Computed values

Crystal, Space group, System, Theory, Remark, Result, experiment
Ca2TiSnO6, Pmm2, -, HSE, -, computed Eg 4.17 eV, -
SnGe2Se3, Cm, +4.5% shear strain between [001] and [010], GW (G0W0 from PBE), "doubtful: the step to a band edge, which was taken from another method's bands, may not hold here", computed minimum vertical band gap 0.352 eV, -
LaLuO3, P3m1, on the lattice of LaScO3, WC, -, computed minimum vertical band gap 4.280 eV, "LaLuO3 (Pnma): optical gap = 5.6 eV (at an unstated temperature, on a single crystal)"
rutile hafnium dioxide, -, at 9 GPa, r²SCAN, -, enthalpy relative to the fluorite phase 48.99 meV atom⁻¹, -
ordered Ga0.5In0.5Sb, P3m1, -, GGA-PBE, doubtful, "C44 18.72 GPa; Poisson's ratio (Voigt–Reuss–Hill average) 0.260; theoretical Vickers hardness (Hv, empirical model) 3.445 GPa; longitudinal sound speed in the polycrystalline material 3.643 km s⁻¹; transverse wave speed cT in a polycrystalline solid 2.075 km s⁻¹; Debye temperature (elastic) 212.9 K", -
Ga3Al2Sb5, R3m, +1.5% uniaxial strain along [1-100], GGA-PBEsol, -, mean transverse strain ε_trans -0.355 %, -
thorium dodecaboride, Fm-3m, -, r²SCAN, -, lowest Γ-point phonon frequency excluding acoustic modes (imaginary reported as negative) 249.8 cm⁻¹, -
Nb, Im-3m, -, SevenNet-0 (machine-learned potential), -, mean atomic volume 18.3 Å³/atom, volume = 17.98 Å³/atom (diffraction)